Computed values

MoNi3 in P63/mmc was studied in PBEsol, where its V/N equals 11.5 Å^3/atom. Experiment gives MoNi3 (Pmmn) a volume of 11.90 Å³/atom (diffraction).

Within vdW-DF-cx, La$_{2}$Pt$_{2}$SbAs in C2/m, No. 12 is found to have a V/N of 23.5 Å^3/atom.

Within PBEsol, MnFe$_{2}$Si in Fm-3m, No. 225 is found to have a V/N of 10.5 Å^3/atom. In experiments on it, the volume is 10.92 Å³/atom (diffraction).

Ta$_{4}$W$_{4}$CuRu in Cmmm, No. 65 was studied in SOGGA11, where its V/N equals 16.6 Å^3/atom.

Within r2SCAN, AuPd$_{2}$ in Immm, No. 71 is found to have a V/N of 15.8 Å^3/atom.

YPb$_{2}$ in Cmcm, No. 63 (biaxially strained by +1.5% in the (100) plane) was studied in HSE06, where its V/N equals 28.7 Å^3/atom. Experimentally, unstrained YPb2 (Cmcm) has a volume of 27.77 Å³/atom (diffraction).

Ta$_{2}$W$_{2}$Co in I4/mmm, No. 139 was studied in r2SCAN (remark: not the ground state), where its V/N equals 15.8 Å^3/atom.

Within WC, TiTaNbIr in F-43m, No. 216 is found to have a V/N of 15.9 Å^3/atom.

Hg$_{3}$Zn$_{2}$Se$_{2}$Te$_{3}$ in Imm2, No. 44 was studied in SevenNet-0 (machine-learned potential), where its V/N equals 31.1 Å^3/atom.

Within rVV10, galena (PbS) in Fm-3m, No. 225 (ε_[110] = +1.5%, uniaxial) is found to have a V/N of 27.5 Å^3/atom. When unstrained PbS (Fm-3m) is measured, the volume is 26.06 Å³/atom (250 K, diffraction).

NbWSSe3 in P3m1 (+0.8% biaxial strain in the (0001) plane) was studied in rVV10, where its V/N equals 21.7 Å^3/atom.

BaIrNiZn in R3m was studied in HSE06, where its V/N equals 21.9 Å^3/atom.